Calculated properties

Crystal; Symmetry; Case; Method; Remark; Result; experiment
EuGe2-type BaSi2; -; under uniaxial strain of -2.4% in the [0001] direction; HSE06 hybrid DFT; -; lowest q = 0 optical phonon frequency ν_opt (minus sign if imaginary) 147.4 cm⁻¹; -
SrBaNI; #164; -; PET-MAD-S 1.6 (machine-learned potential); -; "lowest q = 0 optical phonon frequency ν_opt (minus sign if imaginary) 35.69 cm⁻¹; average lattice thermal conductivity at 300 K 1.498 W/m-K; phonon thermal conductivity perpendicular to the c-axis at 300 K 1.718 W/m-K; c-axis κ_lat at 300 K 1.058 W/m-K; κ_l,avg (300 K, no isotope scattering) 1.499 W/m-K"; -
potassium palladium sulfide K2PdS2; #36; -; BLYP; -; CBM effective mass 0.80 m₀; -
Ga3AlN2P2; #156; [11-20] axis strained by +1.5%, remaining dimensions unchanged; r2SCAN meta-GGA; -; "density of states N(E) averaged over approximately E_F ± 0.2 eV 0.059 states/eV per atom; elastic strain energy 1.994 meV/atom; stress along the uniaxial loading direction (positive for tension) 2.702 GPa"; -
C2H2O4; P21/c; at 2 GPa; MACE-MPA-0+D3(BJ) (machine-learned potential); doubtful: it relaxed to a cell whose proportions differ from the given one's by over 8%; lowest q = 0 optical phonon frequency ν_opt (minus sign if imaginary) 31.06 cm⁻¹; -
yttrium zirconium scandium phosphide Y2ZrScP2; #71; -1.6% (001) biaxial strain; r2SCAN meta-GGA; without LO-TO splitting; top zone-centre optical mode 276 cm⁻¹; -
sodium aluminum selenide NaAlSe2; #15; -; r2SCAN meta-GGA; without LO-TO splitting; top zone-centre optical mode 424 cm⁻¹; -
KLaSTe; #160; -; PET-MAD-S 1.6 (machine-learned potential); -; E_form -2.01 eV atom⁻¹; -
Rb2ClBr; P4/mmm; -; HSE06 hybrid DFT; -; calculated bandgap energy 5.69 eV; -
ZnN6; C2; -0.8% biaxial strain in the (001) plane; r2SCAN+D3(BJ)-ATM; -; calculated bandgap energy 3.91 eV; -
zirconium niobium vanadium nitride ZrNbV2N4; #25; -; GGA-PBEsol; -; "lowest q = 0 optical phonon frequency ν_opt (minus sign if imaginary) 185.3 cm⁻¹; EPC constant λ 0.369; 300 K electron mean free path 4.310 nm"; -
YCu4Zn2 intermetallic; #139; -; r2SCAN meta-GGA; -; density of states N(E) averaged over approximately E_F ± 0.4 eV 0.405 states/eV per atom; -
Ga5AlP4Sb2; #25; -; MACE-MPA-0 (machine-learned potential); -; lowest q = 0 optical phonon frequency ν_opt (minus sign if imaginary) 52.29 cm⁻¹; -
NiSiGe; #216; -; r2SCAN meta-GGA; -; "mass per unit volume 6.226 g/cc; average nearest-neighbor distance 2.399 Å; unit-cell edge length a 5.540 Å; average distance from the Si site to its 4 nearest neighbors 2.399 Å"; -
SrCaPtZn intermetallic; #216; -; HISS+SOC; -; "density of states N(E) averaged over approximately E_F ± 0.2 eV 0.588 states/eV per atom; mean magnitude of the group velocity on the Fermi surface 6.832 10⁵ m/s"; -
Na4Be4AsP3; #44; -; DFT-LDA; -; E_form -0.45 eV atom⁻¹; -
HfCu4Zn intermetallic; #216; -; r2SCAN meta-GGA; -; "unit-cell edge length a 6.846 Å; mass per unit volume 10.31 g/cc; average nearest-neighbor distance 2.555 Å; mean Cu–neighbor distance (6 nearest neighbors) 2.420 Å"; -
magnesium telluride MgTe; #160; -; DD-RSH-CAM; -; calculated direct gap E_g,dir 3.627 eV; MgTe (F-43m): band gap = 3.67 eV (2 K)
magnesium zinc oxide Mg5ZnO6; #115; -; PBEsol+D3(BJ); -; calculated direct gap E_g,dir 2.494 eV; -
InGaAsSb; Pmn21; -; r2SCAN meta-GGA; -; E_form -0.28 eV atom⁻¹; -
WO2; R3m; -; SOGGA11-X; -; calculated direct gap E_g,dir 4.002 eV; -
paraelectric BaAl2O4; -; under uniaxial strain of +0.75% in the [1-100] direction; HSE06 hybrid DFT; -; calculated bandgap energy 5.58 eV; BaAl2O4 (P63): optical gap = 6.5 eV (roughly, at 10 K, by ultraviolet excitation spectroscopy, on a powder)
WCrMo; Fmm2; -; r2SCAN meta-GGA; -; "density of states N(E) averaged over approximately E_F ± 0.4 eV 0.597 states/eV per atom; largest normal-mode wavenumber at the simulation cell's Brillouin-zone center 322.6 cm⁻¹; WCr2–WMo2 mixing energy (I4/mmm endmembers as reference) 36.67 meV/atom"; -
TiO2(B); #12; [010] axis strained by +1%, remaining dimensions unchanged; TM; -; "elastic strain energy 0.988 meV/atom; stress along the uniaxial loading direction (positive for tension) 3.285 GPa"; -